[DFT-LDA] orthorhombic KYZn2Sb2 in Pmm2, #25, at 3 GPa: volume = 22.8 Å³ per atom
[PBE+D3] monoclinic ordered Hg0.25Zn0.75S0.75Te0.25 in Cm, #8: volume = 23.3 Å³ per atom
[DFT (PBE)] α-rhodium(III) oxide, +1% biaxial strain in the (0001) plane: volume = 10.9 Å³ per atom
[PET-OMAD-S (machine-learned potential)] alpha-tungsten(VI) oxide in P4/nmm, #129: volume = 13.9 Å³ per atom [measured: volume = 13.83 Å³/atom (diffraction)]
[DFT (PBE)] orthorhombic Al3B5Ge in Amm2, #38: volume = 10.5 Å³ per atom
[PET-MAD-S 1.6+D3(BJ) (machine-learned potential)] cubic Ca2SnZrO6 in Fm-3m, #225, at 20 GPa: volume = 12.1 Å³ per atom
[DFT-LDA] rhombohedral indium monotelluride in R3m, #160: volume = 34.2 Å³ per atom [measured: InTe (Fm-3m): volume = 29.22 Å³/atom (diffraction)]
[PW91] Hg4TeSe2S in P-42m: volume = 31.8 Å³ per atom
[rev-vdW-DF2] hexagonal MoSeTe in P-6m2, #187, -2% biaxial strain in the (0001) plane: volume = 22.1 Å³ per atom
[DFT (PBE)] tetragonal Na2Ti2Sb2O in I4/mmm, #139, +1.2% biaxial strain in the (001) plane: volume = 21.0 Å³ per atom [measured: unstrained Na2Ti2Sb2O (I4/mmm): volume = 20.40 Å³/atom (diffraction)]
[PET-OMat-S (machine-learned potential)] orthorhombic ordered Sc0.75In0.25N in Cmmm, #65, -1.2% biaxial strain in the (001) plane: volume = 11.7 Å³ per atom
[GFN1-xTB (tight binding)] rhombohedral ordered PbSe0.25Te0.75 in R-3m, #166: volume = 29.0 Å³ per atom
[SevenNet-0 (machine-learned potential)] cubic La4Al3FeO12 in Im-3m, #229, +1.2% biaxial strain in the (001) plane: volume = 11.6 Å³ per atom
[rev-vdW-DF2] hexagonal Ge2SiC in P-6m2, #187, at 0.5 GPa: volume = 21.0 Å³ per atom
[r2SCAN meta-GGA] B3 zinc oxide, +1.5% biaxial strain in the (111) plane: volume = 12.0 Å³ per atom [measured: unstrained ZnO (P63mc): volume = 11.80 Å³/atom (diffraction)]
[DFT (PBEsol)] orthorhombic ordered Ta0.5Nb0.5Bi in Imm2, #44: volume = 22.4 Å³ per atom
[Stillinger-Weber (force field)] trigonal ordered Cd0.25Hg0.25Zn0.5S in P3m1, #156, +2.4% biaxial strain in the (0001) plane: volume = 22.8 Å³ per atom
[DFT (PBE)] tetragonal SnOS in P4/nmm, #129: volume = 16.9 Å³ per atom
[DFT (PBE)] hexagonal ZrSiC2 in P63mc, #186: volume = 13.4 Å³ per atom
[DFT (PBE)] orthorhombic BaMn2Zn3 in Cmcm, #63: volume = 20.6 Å³ per atom
[DFT (PBEsol)] hexagonal ordered Sn0.5Ge0.5 in P63mc, #186: volume = 28.5 Å³ per atom
[DFT (PBEsol)] tetragonal ScAgZr2O6 in I-42m, #121: volume = 12.4 Å³ per atom
[PET-OMAD-S (machine-learned potential)] monoclinic CoAl4 in C2/m, #12, at 10 GPa: volume = 13.0 Å³ per atom
[DFT (PBEsol)] TiNi2Au in Fm-3m: volume = 13.1 Å³ per atom
[PET-MAD-S 1.6 (machine-learned potential)] HfZrNb2O8 in Amm2, -1% biaxial strain in the (001) plane: volume = 10.7 Å³ per atom
[DFT-LDA] orthorhombic SnPb7 in Pmm2, #25, at 2 GPa: volume = 34.9 Å³ per atom
[DFT (PBEsol)] rock salt cadmium selenide: volume = 22.4 Å³ per atom [measured: CdSe (P63mc): volume = 28.05 Å³/atom (diffraction)]
[PET-OMat-S (machine-learned potential)] orthorhombic nickel monosilicide in Pmmn, #59, +2.4% uniaxial strain along [010]: volume = 11.6 Å³ per atom [measured: unstrained NiSi (Pnma): volume = 12.09 Å³/atom (diffraction)]
[PET-OMat-S (machine-learned potential)] Sn3GeO8 in C2/m, +3% biaxial strain in the (010) plane: volume = 12.4 Å³ per atom
[r2SCAN+D3(BJ)] hexagonal YNbSe2Te2 in P-6m2, #187: volume = 27.4 Å³ per atom
[DFT (PBEsol)] monoclinic SnSi2O6 in C2, #5, +0.8% biaxial strain in the (001) plane: volume = 14.3 Å³ per atom
[DFT (PBEsol)] BaFe2HfO6 in R3: volume = 12.1 Å³ per atom